First-principles data

Formula; Space group; Case; Method; Volume [Å3/atom]; experiment
Ca2LaTaO6; R-3; -; r2SCAN-L; 14.5; -
NaPS3; Immm; -; DFT-r2SCAN; 24.8; -
Nb2MoIn9; Fmmm; -; PET-OMat-S (machine-learned potential); 21.2; -
Tl3TeBr; C2/m; -; WC; 35.1; -
Pb2CdI6; P-31m; at 3 GPa; r2SCAN+rVV10; 35.8; -
CsRb3Sr2Ca2As4; Fmm2; under 1.5 GPa; DFT-PBEsol; 34.3; -
ordered Sc0.5In0.5N; C2/m; -; DFT-r2SCAN; 12.1; -
CaZnAl6; P4/mmm; -; MACE-MPA-0 (machine-learned potential); 19.7; -
CsCuO; Cmcm; -; DFT-HSE06; 27.1; volume = 25.60 Å³/atom (diffraction)
NbPt2; Immm; ε_biax = -0.8% in the (001) plane; DFT-r2SCAN; 15.7; unstrained NbPt2 (Immm): volume = 15.60 Å³/atom (diffraction)
Si4GeSn3; Pmm2; -; PET-OMAD-S (machine-learned potential); 25.2; -
MgCdSe2; P-4m2; -; BLYP; 30.0; -
GeCu; P6_3/mmc; -; optB88-vdW; 16.2; -
ordered Ge0.4Sn0.6; R3m; ε_biax = +1.5% in the (0001) plane; LC-ωPBE; 28.6; -
ZrSe3; P21/m; -2% uniaxial strain along [010]; rVV10; 24.5; unstrained ZrSe3 (P21/m): volume = 23.74 Å³/atom (diffraction)
BaGaAlSe4; P4/nbm; -; PET-OMat-S (machine-learned potential); 30.3; -